Sc2In (P6_3/mmc) by r²SCAN → density of states within about 0.2 eV of the Fermi level 1.240 states/eV per atom
MoReTe4 (P-6m2) by r²SCAN → density of states within about 0.2 eV of the Fermi level 0.321 states/eV per atom, spin polarisation near the Fermi level 75.07 %, largest spin moment on one atom 0.844 μB
L12 Pd3Sn by LAK → calculated band gap 0.0 eV
Cu4S2SeTe (R3m) by PBE → formation energy -0.1 eV per atom
Ge2ZrTiO6 (I4mm), at a pressure of 5 GPa by PBEsol → change in volume -6.141 %
In2Te5 (I4/m) by PBEsol (remark: doubtful) → mean electronic relative permittivity 16.25, long-wavelength refractive index (mean over directions) 4.031
CsCl-type MgPd, under uniaxial strain of +3% in the [001] direction by r²SCAN (remark: doubtful) → energy relative to the unstrained cell -3.243 meV/atom
ScLuO3 (P3m1) by PBEsol → electron effective mass 0.99 electron masses
BaSrHf2O6 (P4/mmm), at a pressure of 12 GPa by GLLB-SC → calculated band gap 6.9 eV
PbSi3C4 (P3m1), +1.5% uniaxial strain along [11-20], other dimensions held by GLLB-SC → calculated smallest direct gap 1.355 eV
rock-salt NaBr (Fm-3m), at 4.5 GPa by GW (G0W0@PBE) → calculated band gap 7.1 eV; vs lab value: NaBr (NaCl structure, Fm-3m) at ambient pressure: band gap = 7.5 eV (approximate value)
LiCaSnNbO6 (F-43m) by PBEsol (remark: doubtful) → electron effective mass 1.56 electron masses
ordered Sn0.1Si0.4Ge0.5 (I-4) by AM05+SOC → calculated smallest direct gap 1.086 eV
SrAl2PbO6 (P4/mmm), at a pressure of 4 GPa by PBEsol → density of states within about 0.2 eV of the Fermi level 0.523 states/eV per atom
MgMnSeTe (Pmm2) by MS2 → hole mass (harmonic mean over directions) 0.840 m_e, largest spin moment on one atom 4.318 μB
PbV2O6 (C2/m), under biaxial strain of +1% in the (001) plane by rev-vdW-DF2 → energy relative to the unstrained cell 0.974 meV/atom, mean in-plane stress, positive in tension 1.359 GPa
LaAlO3 (I4/mcm), at a pressure of 9 GPa by SevenNet-l3i5 (machine-learned potential) → volume 11 Å³ per atom; vs lab value: LaAlO3 (Pm-3m) at ambient pressure: volume = 11.08 Å³/atom (diffraction)
WTaSe3Te (P3m1), under biaxial strain of -2.4% in the (0001) plane by PBE → density of states within about 0.2 eV of the Fermi level 0.486 states/eV per atom
Heusler Co2FeGe (Fm-3m) by PBEsol (remark: doubtful) → density of states within about 0.2 eV of the Fermi level 0.827 states/eV per atom, spin polarisation near the Fermi level -53.29 %
YGa3 (Pm-3m), cell parameters taken from YAl3 by PET-OMat-S (machine-learned potential) → bulk modulus 65 GPa
BaCaBi (I4/mmm) by PBE → bulk modulus 23 GPa
Ge2BiSb3Te8 (Pm) by r²SCAN → formation energy 0.0 eV per atom
TlBr (F-43m), cell parameters taken from TlCl by PBE → mean distance to the nearest neighbour 3.117 Å, mean distance from the Br site to its 4 nearest neighbours 3.117 Å
ordered Ga0.2Al0.8P (R3m) by PET-OMat-S (machine-learned potential) (remark: without LO-TO splitting) → highest zone-center phonon 466 cm⁻¹
BaSnO2Te (P4/mmm) by PBEsol → formation energy -1.1 eV per atom
Mg2Cd4Se3Te3 (P3m1) by PBEsol → volume 31 Å³ per atom
ordered Sn0.5Ge0.5S, atomically thin sheet by HSEsol (remark: doubtful) → ionization energy 5.6 eV
ordered AlP0.25As0.75 (Amm2) by PBEsol+D3(BJ) → volume 22 Å³ per atom
ScGaAl2O6 (R3) by revPBE → formation energy -2.6 eV per atom
Ga2AlAs3 (I-4m2) by GFN1-xTB (tight binding) → volume 23 Å³ per atom
Sr2NbZrO6 (P4/mmm) by PBE (remark: doubtful: it includes the strain energy of another functional's geometry) → formation energy -3.1 eV per atom
Ge7Si9 (Pm), +1.2% biaxial strain in the (010) plane by GFN1-xTB (tight binding) (remark: doubtful: the gap is so narrow that the bands may be crossed or inverted) → calculated band gap 0.1 eV